Simulation summary

Q: What does r2SCANh give for rhombohedral zinc indium sulfide (Zn₂In₂S₅) (R3m) (cell and ions relaxed in r2SCAN+rVV10)?
A: The calculated direct band gap is 0.88 eV.
When it is measured, the band gap is 2.7 eV (IIIa, 300 K, direct, E perpendicular to c, absorption).

Q: What does r2SCAN+rVV10 give for hexagonal TiB₂?
A: The stiffness matrix element C33 is 468 GPa, the stiffness matrix element C44 is 270 GPa and the stiffness matrix element C66 is 307 GPa.
In the lab, TiB2 (P6/mmm) shows a C33 of 439.3 GPa (single crystal), a C44 of 262.6 GPa (single crystal, 300 K) and a C66 of 299 GPa (single crystal, 300 K, rectangular parallelepiped resonance).